{"formula": "Ag₂ZnCl₄", "sg": "I-42m, No. 121", "xc": "HSEsol", "atomic volume [Å^3/atom]": 27.1}
{"formula": "Mn₂V₃F₁₂", "sg": "C2, No. 5", "xc": "r2SCAN+U", "atomic volume [Å^3/atom]": 12.6}
{"formula": "CaLaCrO₄", "sg": "Aem2, No. 39", "xc": "GGA-PBE", "atomic volume [Å^3/atom]": 12.9}
{"formula": "Fe₃VO₆", "sg": "P1, No. 1", "xc": "r2SCAN+U", "atomic volume [Å^3/atom]": 11.0}
{"formula": "Na₂CaMgF₆", "sg": "R3, No. 146", "xc": "r2SCAN0", "atomic volume [Å^3/atom]": 12.8}
{"formula": "VO₂", "sg": "Pca2₁, No. 29", "xc": "r2SCAN+U", "atomic volume [Å^3/atom]": 9.8, "experiment": "VO2 (P21/c): volume = 9.79 Å³/atom (diffraction)"}
{"formula": "Ti₃NbSn₂B₄", "sg": "P-6m2, No. 187", "xc": "GGA-PBE", "atomic volume [Å^3/atom]": 13.2}
{"formula": "Hf₂Mo₃Re", "sg": "P6₃/mmc, No. 194", "xc": "r²SCAN", "atomic volume [Å^3/atom]": 17.7}
{"formula": "NbOCl₂", "sg": "C2/m, No. 12", "xc": "GGA-PBE", "atomic volume [Å^3/atom]": 24.1}
{"formula": "Tl₄V₂O₇", "sg": "P-3m1, No. 164", "xc": "GGA-PBE", "atomic volume [Å^3/atom]": 19.5, "experiment": "volume = 18.17 Å³/atom (293 K, diffraction)"}
{"formula": "KTaN₂", "sg": "I-42d, No. 122", "xc": "r2SCANh", "atomic volume [Å^3/atom]": 18.3}
{"formula": "NaCuF₄", "sg": "P2₁, No. 4", "xc": "r2SCAN+rVV10", "atomic volume [Å^3/atom]": 11.7}
{"formula": "RbCuZrS₃", "sg": "Cmcm, No. 63", "xc": "GGA-PBE", "atomic volume [Å^3/atom]": 23.2}
{"formula": "RbSrBr₃", "sg": "R-3c, No. 167", "xc": "r²SCAN", "atomic volume [Å^3/atom]": 39.9}
{"formula": "LaAcNiO₄", "sg": "Cmc2₁, No. 36", "xc": "r²SCAN", "atomic volume [Å^3/atom]": 14.1}
{"formula": "Mn9O8F2", "sg": "C2", "xc": "r2SCAN+U", "atomic volume [Å^3/atom]": 13.0}
{"formula": "Li7CuO3(O2)4", "sg": "Cm", "xc": "GGA-PBE", "atomic volume [Å^3/atom]": 9.8}
{"formula": "Lu₂CuNbO₆", "sg": "Pnnm, No. 58", "xc": "r²SCAN", "atomic volume [Å^3/atom]": 12.9}
{"formula": "Lu₂HgF₈", "sg": "Cm, No. 8", "xc": "r²SCAN", "atomic volume [Å^3/atom]": 12.4}
{"formula": "PrMn₂(AsO₄)₃", "sg": "C2/c, No. 15", "xc": "r²SCAN", "atomic volume [Å^3/atom]": 14.0}
{"formula": "BaPbCu2O4", "sg": "I4mm", "xc": "HSE", "atomic volume [Å^3/atom]": 15.3}
{"formula": "Sr₂CuO₂Br₂", "sg": "I4/mmm, No. 139", "xc": "r2SCAN+rVV10", "atomic volume [Å^3/atom]": 19.4, "experiment": "volume = 19.50 Å³/atom (diffraction)"}
{"formula": "FeBe₄Si", "sg": "F-43m, No. 216", "xc": "r²SCAN", "atomic volume [Å^3/atom]": 8.2}
{"formula": "ErPd₂Si", "sg": "Pnma, No. 62", "xc": "GGA-PBE", "atomic volume [Å^3/atom]": 17.5}